First-principles data

At the vdW-DF level, N$_{\mathrm{C}}$ (next to 4 Nb and 2 Ta) in tetragonal C$_{2}$NbTa [P4/mmm, No. 123] (1 out of 16) shows a mean density of states in a window of roughly ±0.4 eV centred on E$_{F}$ of 0.329 states/eV per atom. At the DFT (r2SCAN) level, Ga$_{\mathrm{Si}}$ in hexagonal tantalum disilicide (doped with 5.56% gallium) shows a mean density of states in a window of roughly ±0.4 eV centred on E$_{F}$ of 0.276 states/eV per atom. According to DFT (PBEsol), rhombohedral AlCaInO$_{4}$ [R3m, No. 160] has a V/N of 12 Å3/atom. According to DFT (PBEsol), cubic AgLi$_{3}$ [Fm-3m, No. 225] has a mean density of states in a window of roughly ±0.4 eV centred on E$_{F}$ of 0.366 states/eV per atom. At the DFT (PBEsol) level, the (110) cubic Al$_{2}$Ru surface [Fm-3m, No. 225] (10.2 Å slab) shows an E$_{vac}$ − E$_{F}$ of 4.5 eV. According to DFT (PBE), the (11-20) rhombohedral Cd$_{2}$S$_{4}$TeZn$_{3}$ surface [R3m, No. 160] (4.1 Å slab) has an electron affinity χ of 3.5 eV. According to DFT (r2SCAN), the (0001) alpha-gallium sesquioxide surface (6.7 Å slab) has an average distance from each atom to its closest neighbor of 1.865 Å, a slab thickness between the outermost nuclei of 4.552 Å and a minimum nearest-neighbour distance of 1.779 Å. At the SevenNet-0 (machine-learned potential) level, monoclinic Mg$_{3}$O$_{5}$Zn$_{2}$ [C2/m, No. 12] (remark: without LO-TO splitting) shows a highest-frequency Γ mode without LO–TO splitting of 551 1/cm. At the DFT (PBEsol) level, the (110) surface of Pb2SSe [P4/mmm] (6.0 Å film) shows an ionization energy of 4.4 eV. At the DFT (PBEsol) level, neutral V$_{\mathrm{Te}}$ (site 1 of 3) in orthorhombic GeSc$_{2}$SeTe$_{3}$ [Imm2, No. 44] (35-atom supercell, referenced to the pure elements) shows an E$_{form}$ of 2.0 eV. According to DFT (PBEsol), the (100) orthorhombic Bi$_{2}$Ga$_{3}$P surface [Imm2, No. 44] (6.4 Å slab) (remark: doubtful) has a mean density of states in a window of roughly ±0.2 eV centred on E$_{F}$ of 0.124 states/eV per atom. According to MACE-MPA-0 (machine-learned potential), tetragonal H$_{8}$La$_{5}$O$_{8}$Y$_{3}$ [P-4m2, No. 115] has a V/N of 14 Å3/atom. According to DFT (PBEsol), the (100) tetragonal GeO$_{4}$Sn surface [I-4m2, No. 119] (3.9 Å slab) (remark: doubtful: it includes the strain energy of another functional's geometry) has a specific surface energy of 0.8 J/m². At the RPBE+SOC level, a (110) slab of Pt (platinum) (6.9 Å slab) shows an E$_{vac}$ − E$_{F}$ of 4.9 eV. In the lab, it shows a work function of 5.4 eV ((110) face). At the DFT (PBEsol) level, the (100) monoclinic CuNi surface [C2/m, No. 12] (16.2 Å slab) shows an average distance from each atom to its closest neighbor of 2.437 Å, a slab thickness between the outermost nuclei of 14.24 Å and a minimum nearest-neighbour distance of 2.397 Å. According to PET-OMAD-S (machine-learned potential), the (10-10) surface of hcp Ru [P63/mmc] (11.7 Å film) has a specific surface energy of 3.2 J/m². According to MACE-MPA-0 (machine-learned potential), NiAg3Al6 [P-3m1] has an elastic-constant Debye temperature T$_{D}$ of 282.7 K. According to DFT (PBE), the (100) tetragonal As$_{2}$BaCoMn surface [I-4m2, No. 119] (6.0 Å slab) has a specific surface energy of 0.9 J/m². According to DFT (r2SCAN), orthorhombic AgAl$_{3}$ [Cmmm, No. 65] has a mean density of states in a window of roughly ±0.4 eV centred on E$_{F}$ of 0.343 states/eV per atom. At the DFT-LDA level, the (001) surface of rock-salt InP [Fm-3m] (11.1 Å film) shows a mean density of states in a window of roughly ±0.2 eV centred on E$_{F}$ of 0.523 states/eV per atom. At the DFT (PBE) level, neutral As$_{\mathrm{i}}$ in tetragonal As$_{2}$Ni$_{2}$Sr [I4/mmm, No. 139] ((001) biaxial strain ε = +1.2% (indexed on the ordered crystal's axes), 25 atoms per cell, elemental reference states) shows an E$_{form}$ of 2.4 eV. According to LDA+SOC, a sheet of BiSbSTe2 [R3m] (2 layers) (remark: doubtful) has an electron affinity χ of 5.0 eV. According to DFT (PBE), O$_{\mathrm{P}}$ in orthorhombic Al$_{2}$NP [C222, No. 21] (1 in every 8, with +0.8% equibiaxial strain parallel to (110) in the ordered crystal's frame) has a ΔE$_{sub}$ of -3.4 eV. At the WC level, the (11-20) trigonal As$_{2}$CaCd$_{2}$ surface [P-3m1, No. 164] (4.4 Å slab) shows an ionization energy of 4.7 eV.